First-principles data

Q: What does HSE06 give for a neutral vacancy on the Mo sublattice (V_Mo) in W7Mo [Im-3m] (tungsten-rich, 32 atoms/cell) (remark: doubtful: it includes the strain energy of another functional's geometry)?
A: The ΔEf is 4.10 eV.

Q: What does r2SCAN give for Zr5Te4 [I4/m]?
A: The a-axis length is 10.86 angstrom, the lattice parameter c is 3.882 angstrom, the ρ_calc is 7.013 g/cm3, the mean nearest-neighbour distance is 2.952 angstrom and the minimum interatomic distance is 2.934 angstrom.
When it is measured, a = 10.766, c = 3.842 Å (293 K, diffraction).